Ga$_3$TlO$_6$ (space group Cm, monoclinic), temperature: 300, carriers: electrons, doping: 19; AMSET in r2SCAN with spin-orbit coupling; AMSET electron drift mobility at T = 300 K: 172 cm2/V·s; Seebeck coefficient calculated with AMSET at 300 K and an electron concentration of 10¹⁹ cm⁻³: -108 μV/K; AMSET-calculated power factor (PF) at 300 K, maximised over electron concentration: 3.3 μW/(cm K²)
Mg3B5C (space group P-6m2), spin-orbit: if heavy; anisotropic Eliashberg theory in r2SCAN; superconducting transition temperature from anisotropic Eliashberg theory in r2SCAN, including any correction for spin-orbit coupling: 24.9 K
stishovite (SiO$_2$); Boltzmann equation in the hybrid HSE06; coherence fraction κ$_C$/κ$_L$ at 300 K (HSE06, BTE): 0.46 %; max-to-min anisotropy ratio of the phonon thermal conductivity at 300 K from HSE06 BTE calculations: 1.85; phonon thermal conductivity κ$_{ph}$ in the direction where it is lowest, from the Boltzmann equation with HSE06 at 300 K: 67.80 W m-1 K-1; mean fractional phonon linewidth ⟨Γ/ω⟩ at T = 300 K from HSE06: 0.5 %; average lattice thermal conductivity at 300 K from the Boltzmann transport equation (HSE06): 87.10 W m-1 K-1 [lab value: thermal conductivity = 80 W/(m K) (single crystal, 295 K, time-domain thermoreflectance)]
Ti$_3$SrN$_4$ (space group R-3m, rhombohedral); r2SCAN, from the optical spectrum; conduction-electron plasma energy: 4.03 eV
Mg$_3$As$_2$I$_{12}$ (space group P2, monoclinic); HSE06; calculated minimum direct band gap: 2.94 eV; calculated density: 4.18 g cm⁻³
GeW2O6 (space group P21/c); r2SCAN+U; formation energy: -1.95 eV per atom
ordered W$_{0.5}$Mo$_{0.5}$O$_3$ (space group P-1, triclinic); r2SCAN+U; calculated energy band gap: 2.22 eV
Zn2Sc2O5 (space group R3m); r²SCAN; κ$_L$ along a at 300 K (BTE, r2SCAN): 11.86 W m-1 K-1; lattice thermal conductivity along the b axis at 300 K (BTE, r2SCAN): 11.86 W m-1 K-1; lattice contribution to the c-axis thermal conductivity at 300 K from Boltzmann transport theory at the r2SCAN level: 8.16 W m-1 K-1; Λ at κ$_{cum}$/κ$_L$ = 0.5 (r2SCAN phonon BTE, 300 K): 32.8 nm; direction-averaged phonon thermal conductivity of the isotopically pure crystal at 300 K from the Boltzmann transport equation with r2SCAN: 10.81 W m-1 K-1; four-phonon (4ph) share of scattering among the phonons responsible for heat transport at 300 K from the Peierls–Boltzmann equation in r2SCAN: 8.2 %
Sn$_4$Mn$_4$La$_3$Sr (space group Pm, monoclinic); r²SCAN; magnetic moment: 0.00 μB per atom
ordered W$_{1.5}$Mo$_{0.5}$ReC$_3$ (space group P-6, hexagonal); r²SCAN; bulk elastic modulus: 410 GPa
Ti$_2$Hf$_7$O$_9$ (space group P-62m, hexagonal); r2SCAN+U; bulk elastic modulus: 221 GPa
MoNaO$_2$ (space group P6$_3$/mmc, hexagonal); r2SCAN+U; bulk elastic modulus: 109 GPa